First-principles data

[PBEsol] perovskite VSrO3 (remark: doubtful): net magnetization = 0.06 μB/atom
[PBEsol] Hf4Fe4Cu2Rh2AlIn3 (Fmm2), +1% biaxial strain in the (001) plane (remark: doubtful): net magnetization = 0.07 μB/atom
[HSE06] TiReS4 (P-3m1), at 2 GPa: net magnetization = 0.14 μB/atom
[PBEsol] Ni8Pt2Fe (C2/m): net magnetization = 0.76 μB/atom
[OFR2] Ga5Co6Ge (Cmmm), magnetic ordering: ferromagnetic: net magnetization = 0.22 μB/atom
[mBEEF] MoRu (Pm-3m): net magnetization = 0.54 μB/atom
[HSE06] Mn4N (Pm-3m): net magnetization = 2.66 μB/atom [observed: saturation moment per atom 0.2 μB]
[HISS] NiNa2Cl5 (I4mm) (remark: doubtful: it relaxed to a cell whose proportions differ from the given one's by over 8%): net magnetization = 0.12 μB/atom
[TASK] CrO (P42/mmc), -0.8% isotropic strain within the (001) plane: net magnetization = 0.00 μB/atom
[WC] InFe2N (P63/mmc): net magnetization = 0.42 μB/atom
[rSCAN] Pt5NiP (P4/mmm): net magnetization = 0.00 μB/atom
[HSE06] FeInB2O6 (R-3), ↑↑ spin arrangement: net magnetization = 0.50 μB/atom
[HSE06] Pd9MnV2 (P4/mmm), constrained to the Nb2MnPd9 lattice: net magnetization = 0.72 μB/atom
[r2SCAN] Co6RhRu (Pmm2): net magnetization = 1.43 μB/atom
[PBEsol] PbAgSm (P63mc): net magnetization = 1.91 μB/atom
[HSE06] L10 FeNi (P4/mmm), +2.4% uniaxial strain along [001]: net magnetization = 1.79 μB/atom [observed: unstrained Fe0.5Ni0.5 (alloy, Fm-3m): saturation moment per atom 1.65 μB (magnetisation)]
[PBEsol+SOC] AlZnCo2Ir2Ti2 (P-4m2): net magnetization = 0.13 μB/atom
[PBEsol] Fe3CoPt2 (P2/m), -3.6% biaxial strain in the (010) plane: net magnetization = 1.79 μB/atom
[r2SCAN] PtEuGe3 (I4mm), strained +2.25% in shear between [100] and [001]: net magnetization = 1.36 μB/atom [observed: unstrained PtEuGe3 (BaNiSn3-type tetragonal, I4mm): saturation moment per atom 1.3 μB (single crystal, in a saturating field, 1.85 K, magnetisation)]
[GAM] Ti2PtAl3 (P63/mmc): net magnetization = 0.00 μB/atom
[r2SCAN] AgMnSc2C (P4/mmm), strained +1.5% in shear between [001] and [110]: net magnetization = 0.00 μB/atom
[LAK] NiNb (P4/mmm), constrained to the NbPd lattice: net magnetization = 0.26 μB/atom
[HSE06] TaCrF6 (I4/mmm): net magnetization = 0.62 μB/atom
[PBEsol+SOC] L12 Pd3V, (001) plane strained biaxially by +1%, remaining dimensions unchanged: net magnetization = 0.32 μB/atom